| Crystal | Symmetry | System | Functional | Remark | Result | measured |
|---|---|---|---|---|---|---|
| Y4FeRuNi2 | I4/mmm | - | r²SCAN | - | volume 19.1 Å³ per atom | - |
| Ga5 In2 P7 | No. 119 | - | r²SCAN | - | volume 21.7 Å³ per atom | - |
| V4AuGa | Cmmm | - | HSE | - | lowest optical phonon at the zone centre (negative if imaginary) 56.82 cm⁻¹ | - |
| O | No. 136 | - | SevenNet-0+D3(BJ) (machine-learned potential) | doubtful: it relaxed to a cell whose proportions differ from the given one's by over 8% | volume 19.9 Å³ per atom | - |
| Au1 I4 K5 | No. 12 | - | r²SCAN | - | mean electronic relative permittivity 2.909; long-wavelength refractive index (mean over directions) 1.706 | - |
| ordered Al<sub>0.25</sub>Ga<sub>0.75</sub>P<sub>0.5</sub>As<sub>0.25</sub>Sb<sub>0.25</sub> | No. 25 | - | GGA-PBEsol | - | energy of formation -0.30 eV per atom | - |
| Al2 C2 La5 Y1 | No. 139 | - | PET-OMat-S (machine-learned potential) | - | volume 27.3 Å³ per atom | - |
| Cr1 Si2 | No. 70 | +1% biaxial strain in the (001) plane | revM06 | - | volume 11.5 Å³ per atom | unstrained Cr1 Si2 (P6422): volume = 12.02 Å³/atom (diffraction) |
| zincblende LiF | - | - | GGA-PBEsol | without LO-TO splitting | top optical phonon 435 cm⁻¹ | LiF (Fm-3m): highest zone-centre phonon = 305.2 cm⁻¹ |
| Ga1 Te1 | No. 166 | - | HSE06+D3 | - | density 5.290 g/cm³; mean distance to the nearest neighbour 2.553 Å; lattice constant a 4.089 Å; lattice constant c 25.66 Å; mean distance from the Te site to its 3 nearest neighbours 2.669 Å | Ga1 Te1 (monoclinic, C2/m): density = 5.44 g/cm³ |
| Al3 Zn1 | No. 139 | - | GGA-PBEsol | - | volume 15.8 Å³ per atom | - |
| Ba1 La1 Sr8 Zn2 | No. 139 | - | r²SCAN | - | energy of formation 0.01 eV per atom | - |
| Na2 S2 Se2 Si1 Zn1 | No. 42 | - | LDA | - | computed smallest direct gap 1.378 eV | - |
| Cu2 Sr1 Te2 | No. 139 | +2.4% uniaxial strain along [100], other dimensions held | r²SCAN | - | energy relative to the unstrained cell 4.416 meV/atom; uniaxial stress, positive in tension 2.360 GPa | - |
| Be1 O1 | No. 176 | - | r²SCAN | - | volume 8.1 Å³ per atom | Be1 O1 (P63mc): volume = 6.90 Å³/atom (diffraction) |
| Ir1 N2 Sn1 Sr2 | No. 47 | - | r²SCAN | - | energy of formation -0.57 eV per atom | - |